DFT results

DFT (r2SCAN) run on Cu3YBa2O8 (#123), +2% biaxial strain parallel to (001) finished: cell length a = 3.964 Å, c = 11.28 Å, volumetric mass density = 6.394 g/cm3, average nearest-neighbour interatomic distance = 2.122 Å, minimum first-shell distance around Ba = 2.756 Å, longest Ba–neighbour distance in the first coordination sphere = 2.803 Å
PBE+D3 run on Al2O3 (#148) (remark: doubtful: it includes the strain energy of another functional's geometry) finished: relative total energy (Pna21 phase taken as zero) = 47.46 meV/atom
DFT (r2SCAN) run on ordered Mg0.75Zn0.25Se (#221) (remark: doubtful) finished: density of states within about 0.2 eV of the Fermi energy = 0.022 states/eV per atom
DFT (r2SCAN) run on 2H-GaSb, under uniaxial strain of -1.5% in the [11-20] direction (remark: doubtful: the cell may not be fully relaxed) finished: E(ε) − E(0) = 2.110 meV/atom, stress along the uniaxial loading direction (positive for tension) = -1.318 GPa
DFT (PBE) run on Al2CoFeAs2 (#166) finished: volume per atom = 15 Å3/atom
SevenNet-0 (machine-learned potential) run on TiSi3Ge4 (#215) finished: lowest zone-centre optic mode frequency (negative when imaginary) = 51.44 cm-1
CHGNet 0.3.0 (machine-learned potential) run on TiCo6Ge6 (P6/mmm), -2.4% biaxial strain in the (11-20) plane finished: E(ε) − E(0) = 8.320 meV/atom, ⟨σ_∥⟩ (tension positive) = -4.809 GPa
GW (G0W0 from PBE) run on cubic perovskite SnPbO3 finished: calculated band gap = 2.9 eV; vs experiment: SnPbO3 (Fd-3m): band gap 2.8 eV (powder, UV-vis diffuse reflectance)
SevenNet-0 (machine-learned potential) run on Pb3GeS4 (#123) finished: volume per atom = 26 Å3/atom
revPBE run on GaAlSb2 (R3m) finished: calculated smallest direct gap = 0.164 eV
PET-OMat-S (machine-learned potential) run on ordered Cs0.5Na0.5Cd4Bi3 (#47) finished: volume per atom = 34 Å3/atom
DFT (PBE) run on In2Pd3 (#166), lattice parameters set to Li3In2 values finished: calculated band gap = 0.0 eV